DFT results

cubic spinel zinc gallium oxide
functional: PBE
E$_{form}$: -1.77 eV atom⁻¹

Na$_{2}$Ni$_{3}$P$_{2}$Cl$_{2}$ in C2/c
functional: PBEsol
E$_{form}$: -0.56 eV atom⁻¹

Mg2CdCaO4 in Cm
functional: r²SCAN
E$_{form}$: -2.44 eV atom⁻¹

potassium metatantalate in Pnma
functional: r²SCAN
E$_{form}$: -2.67 eV atom⁻¹
lab value: KTaO3 (perovskite, Pm-3m): formation enthalpy = -1408 kJ/mol (powder, calorimetry)